First-principles data

At the DFT-HSE06 level, Nb on a lattice site (Nb_{Ag}) in fcc silver (1 in 27) (remark: doubtful) shows a near-Fermi-level density of states (DOS, window half-width ≈ 0.4 eV) of 0.373 states/eV per atom.
At the DFT-r2SCAN level, As substituting for Sn (As_{Sn}) in L12 Ni₃Sn (1 in 8) shows a near-Fermi-level density of states (DOS, window half-width ≈ 0.4 eV) of 0.694 states/eV per atom.
At the HISS level, a film, in (100) orientation, of MgPdSr (about 8 Å thick, with Au for the outermost Pd) shows a theoretical band gap of 0.00 eV.
According to DFT-PBEsol, Ru substituting for W (Ru_{W}) in D019 Ir₃W (1 in 6) has an energy of substitution of 1.68 eV.
According to MACE-MPA-0 (machine-learned potential), the Co₄Ni₄Pt₅ (100) surface in I4/m, no. 87 (9.4 Å film) has a surface formation energy of 2.53 J m-2.
According to SCAN+rVV10, the CaNi₄Si₂ (001) surface in P4₂/mnm, no. 136 (9.0 Å film) (remark: doubtful: it includes the strain energy of another functional's geometry) has a surface formation energy of 2.21 J m-2.
At the HISS level, Ca₃N₃V in Cmcm, no. 63 shows a theoretical band gap of 2.35 eV.
According to DFT-r2SCAN, the Ru₂SiTi (110) surface in Fm-3m, no. 225 (18.9 Å film) has a near-Fermi-level density of states (DOS, window half-width ≈ 0.2 eV) of 0.225 states/eV per atom.
According to DFT-HSE06, AsMo₃P₂ in R32, no. 155 (remark: doubtful: it includes the strain energy of another functional's geometry) has a mixing energy relative to MoP and MoAs in the P-6m2 structure of 19.96 meV/atom.
According to MS0, the ordered Cd₀.₂Hg₀.₈S₀.₂Se₀.₈ (010) surface in Imm2, no. 44 (8.6 Å film) has an ionization potential of 5.50 eV.
At the HSE03 level, the ordered K₀.₅Na₀.₅GeAs (11-20) surface in P3m1, no. 156 (3.8 Å film) shows a theoretical direct band gap of 1.392 eV.
At the PBEsol+D3(BJ) level, the antifluorite lithium sulfide (110) surface (22.1 Å film) shows an ionization potential of 5.37 eV.
According to MACE-MPA-0 (machine-learned potential), Mg substituting for Ti (Mg_{Ti}) in ramsdellite titanium dioxide in Pnma, no. 62 (1 in 8) (remark: doubtful) has an energy of substitution of 4.56 eV.
According to DFT-HSE06, a neutral Rb vacancy (V_{Rb}) in Mg₄RbSb₃ in P4/mmm, no. 123 (32-atom cell, from the pure elements) (remark: doubtful: it includes the strain energy of another functional's geometry) has an E_form of 2.87 eV.
According to DFT-r2SCAN, AlGaGeLaPd in C2, no. 5 has a V/N of 19.7 Å^3/atom.
Measurements on CNNbTi (alloy, Fm-3m) find a Young's modulus of 460 GPa (sound velocity). At the DFT-PBEsol level, CNNbTi in P-6m2, no. 187 shows a near-Fermi-level density of states (DOS, window half-width ≈ 0.4 eV) of 0.485 states/eV per atom, a GH of 86.65 GPa, a polycrystalline Young's modulus (Hill) of 232.3 GPa, a C11 of 318.2 GPa, a C12 of 257.2 GPa and a C13 of 107.1 GPa.